Computed values

| formula | space group | case | method | remark | result | lab value |
|---|---|---|---|---|---|---|
| Cs3Li3Sb2 | R-3m, #166 | - | HSE06 | - | computed band gap E_g 1.7 eV | - |
| ZrNbSe4 | P2/m, #10 | - | r2SCAN | - | density of electronic states g(E) within roughly 0.2 eV on either side of the Fermi level 0.428 states/eV per atom | - |
| RbMgBiBr6 | P312, #149 | - | PBEsol | - | polycrystalline shear modulus in the Voigt-Reuss-Hill approximation 4.94 GPa; aggregate Young's modulus Y (VRH) 13.11 GPa; elastic stiffness constant C11 26.75 GPa; elastic stiffness constant C12 14.47 GPa; elastic stiffness constant C13 9.37 GPa | - |
| Ta2CoAl3 | R-3m, #166 | at 2.5 GPa | PBEsol | - | density of electronic states g(E) within roughly 0.2 eV on either side of the Fermi level 0.776 states/eV per atom; direction-averaged ω_p 3.635 eV; unscreened plasma energy in the basal plane 3.575 eV; bulk resistivity × MFP, directional mean 12.42 10⁻¹⁶ Ω m²; bulk resistivity × MFP, basal plane 13.15 10⁻¹⁶ Ω m²; c-axis resistivity–mean free path product 11.18 10⁻¹⁶ Ω m² | - |
| YAgTe2 | C2/m, #12 | - | PBEsol | doubtful: it relaxed to a cell whose proportions differ from the given one's by over 8% | aggregate shear-wave velocity V_S 1.826 km s⁻¹; Debye temperature (elastic) 202.4 K | - |
| NbZr2 | P6/mmm, #191 | on the lattice of HfZr2 | SevenNet-0 (machine-learned potential) | without LO-TO splitting | highest Γ-point phonon frequency 148 cm^-1 | - |
| Sr2PtAu3 | R-3m, #166 | - | HSE06 | - | computed band gap E_g 0.0 eV | - |
| Ti2TaSb | P4/mmm, #123 | - | MACE-MPA-0 (machine-learned potential) | - | lowest optical-branch frequency at the BZ center (negative for an imaginary mode) 93.36 cm^-1 | - |
| calcium metaniobate | C2/m, #12 | +0.5% biaxial strain in the (001) plane | BEEF-vdW | - | atomic volume 14 Å3/atom | unstrained CaNb2O6 (Pbcn): volume 12.41 Å³/atom (diffraction) |
| Ag5Pt | Pmmm, #47 | - | PBEsol | - | atomic volume 16 Å3/atom | - |
| H2As2ZrO6 | P-3m1, #164 | - | r2SCAN | doubtful: it includes the strain energy of another functional's geometry | formation energy per atom -1.7 eV/atom | - |
| Cu3Ga3SiSe8 | P-4, #81 | - | evGW@r2SCAN | - | computed direct gap E_g,dir 1.833 eV | - |
| Rb2SeF6 | Fm-3m, #225 | - | r2SCAN+D3(BJ) | doubtful: it includes the strain energy of another functional's geometry | formation energy per atom -2.4 eV/atom | - |
| RbCoF6 | R-3m, #166 | on the lattice of RbIrF6 | PET-OMat-S (machine-learned potential) | - | lowest optical-branch frequency at the BZ center (negative for an imaginary mode) -337.5 cm^-1 | - |
| zinc selenide | P63mc, #186 | on the lattice of ZnS | HSE06 | - | computed band gap E_g 3.2 eV | unstrained ZnSe (sphalerite, F-43m): band gap 2.58 eV (at Γ) |
| TlSeO3F | P21/m, #11 | - | HSE06 | - | computed band gap E_g 2.7 eV | - |